Computed values

formula & space group & system & theory & remark & result & measured \\
\hline
Co₃Fe & Pmmm & (110)-oriented surface, film 4.0 angstroms in thickness & DFT-PBEsol & - & net magnetization 1.88 Bohr magnetons per atom & - \\
NaCl-type magnesium selenide & - & neutral copper interstitial defect, 54-atom cell, Se-rich growth conditions & PBE+D3(BJ) & doubtful: it includes the strain energy of another functional's geometry & E_f 1.95 eV & - \\
NbPb₂ScO₆ & Amm2 & nitrogen at the oxygen position (next to 2 Sc), doped with 8.33% nitrogen & r2SCAN0 & doubtful & calculated largest gap near E_F 2.006 eV & undoped NbPb2ScO6 (alloy, Pm-3m): band gap = 3.2 eV (optical absorption edge) \\
Hf2SSe3 & Pm & sheet, 2 layers & r2SCAN+D3(BJ) & doubtful & E_vac − E_VBM 6.02 eV & - \\
bronze-phase titanium dioxide & - & (001)-oriented surface, film 6.3 angstroms in thickness & DFT-PBE & - & calculated band-gap energy 2.52 eV & TiO2 (TiO2 (B), C2/m): band gap = 3.0 eV (n-type) \\
Cs₂FCl & R3̄m & neutral vacant fluorine site, -1.2% biaxial strain in the (0001) plane of the ordered structure, 28-atom supercell, referenced to the pure elements & SevenNet-l3i5 (machine-learned potential) & - & E_f 3.94 eV & - \\
Cr₃MoB₄ & Amm2 & tungsten at the chromium position (site 2 of 2), doped with 11.1% tungsten & DFT-PBE & - & average DOS within approximately ±0.4 eV of the Fermi level 0.621 states/eV per atom & - \\
ordered TiSi₀.₅Ge₀.₅ & P2/m & neutral germanium on the titanium site, +1.5% biaxial strain in the (001) plane of the ordered structure, 24-atom supercell, referenced to the pure elements & DFT-r2SCAN & - & E_f 2.02 eV & - \\
GeSi3 & R3m & neutral Ge interstitial, under +1% of biaxial strain in the (0001) plane ({111} on the underlying cubic axes), 52-atom cell, Si-rich & DFT-PBEsol & doubtful & E_f 3.10 eV & - \\
Ni₂LaSi₂ & I4/mmm & (100)-oriented surface, film 8.2 angstroms in thickness & DFT-r2SCAN & - & vacuum work function 3.74 eV & - \\
hexagonal SnNi₃ & - & - & DFT-PBE & - & formation energy per atom -0.19 eV/atom & formation enthalpy = -24.6 kcal/mol (MgCd3 type, 298 K) \\
molysite (FeCl3) & R-3 & sheet, 1 layer & rVV10 & not the ground state & net magnetization 1.25 Bohr magnetons per atom & - \\
WHfN₂ & P6̄m2 & (112̄0)-oriented surface, film 7.4 angstroms in thickness & DFT-PBE & - & vacuum work function 4.21 eV & - \\
WGeSi & Cmcm & (010) surface, 12.1 Å film & DFT-PBE & - & vacuum work function 4.29 eV & - \\
ZrTi2C3 & P-3m1 & neutral Zr vacancy, 24-atom cell, from the pure elements & SevenNet-l3i5 (machine-learned potential) & - & E_f 7.31 eV & - \\
GeSSe & P2/m & two-dimensional crystal, 1-layer & PBE+D3(BJ) & - & average DOS within approximately ±0.2 eV of the Fermi level 0.145 states/eV per atom & - \\
Ru2GaP & P21 & - & DFT-PBE & - & calculated band-gap energy 0.00 eV & - \\
Ni₄Mn & I4/mmm & - & MEAM (force field) & - & G_H 77.77 GPa; E_Hill 203.2 GPa; elastic stiffness coefficient c11 304.8 GPa; elastic stiffness coefficient c12 78.97 GPa; elastic stiffness coefficient c13 142.4 GPa; elastic stiffness coefficient c33 238.8 GPa & Ni4Mn (alloy, Fm-3m): Young's modulus = 191 GPa (nanoindentation) \\
CuIrMo₆ & P4/mmm & tungsten at the molybdenum position (next to 4 Ir and 8 Mo), doped with 8.33% tungsten & DFT-PBE & - & cell length a 3.943 Å; c lattice constant 7.808 Å; mean distance between the dopant and its 12 nearest neighbours 2.795 Å; relative variation of the volume per atom 0.183 % & - \\
SnSiC2 & P-4m2 & - & optB88-vdW & - & speed of sound (shear waves, polycrystal) 4.865 km/s; Θ_D (elastic) 674.6 K & - \\
aluminum carbide & C2/m & neutral vacant aluminum site (site 2 of 2), biaxially strained by +1.2% in the (112̄0) plane, cell of 28 atoms & DFT-PBEsol & doubtful & net μ_spin per cell 0.207 μ_B; highest spin moment of any atom 0.078 μ_B & - \\
Si₂Ge₂H & - & two-dimensional crystal, Cl substitution at the outermost H sites & HSE06@PBE & - & calculated min. direct gap 1.313 eV & - \\
ordered In₀.₅Ga₀.₅S & R3m & two-dimensional crystal, number of layers: 4 & PBE+D4 & doubtful & E_vac − E_VBM 6.24 eV & - \\
Sc₂GaInN₄ & P3m1 & - & B3LYP & - & calculated largest gap near E_F 2.903 eV; calculated E_gap (HOMO-LUMO) 2.903 eV & - \\
ZrVS2Se2 & Pm & sheet, 1 layer & PBE+D3(BJ) & - & formation energy per atom -0.99 eV/atom & - \\
HgTe & - & (110) film, about 7 Å thick & DFT (LDA) & - & electron affinity (EA) 4.13 eV & - \\
ZnCdMg₂O₄ & Cm & (010)-oriented surface, film 5.1 angstroms in thickness & WC & - & E_vac − E_VBM 5.30 eV & - \\
rock salt zirconium nitride & Fm3̄m & neutral vacant nitrogen site, periodic cell with 32 atoms & DFT-PBE & - & average DOS within approximately ±0.4 eV of the Fermi level 0.352 states/eV per atom & - \\
Ga₂InScO₆ & Cm & - & SevenNet-0 (machine-learned potential) & - & G_H 53.72 GPa; E_Hill 141.9 GPa; maximum zone-centre phonon frequency ω_max of the modelled cell 678.1 cm⁻¹; excess enthalpy over a mechanical mixture of C2/m InGaO₃ and C2/m ScGaO₃ 3.432 meV atom⁻¹ & - \\
Si₂GeC & Cm & (010)-oriented surface, film 8.6 angstroms in thickness & DFT-PBEsol & - & average nearest-neighbor distance 2.011 Å; distance between the top and bottom atomic planes of the slab 8.442 Å; minimum distance between any two atoms 1.799 Å & - \\
Zn3S2Se & Imm2 & (100) surface, 5.8 Å film & DFT-PBEsol & - & average nearest-neighbor distance 2.291 Å; distance between the top and bottom atomic planes of the slab 4.285 Å; minimum distance between any two atoms 2.248 Å & - \\
HfSiC₂ & R3m & - & PBE0@PBE & - & calculated largest gap near E_F 2.706 eV; calculated E_gap (HOMO-LUMO) 2.706 eV & - \\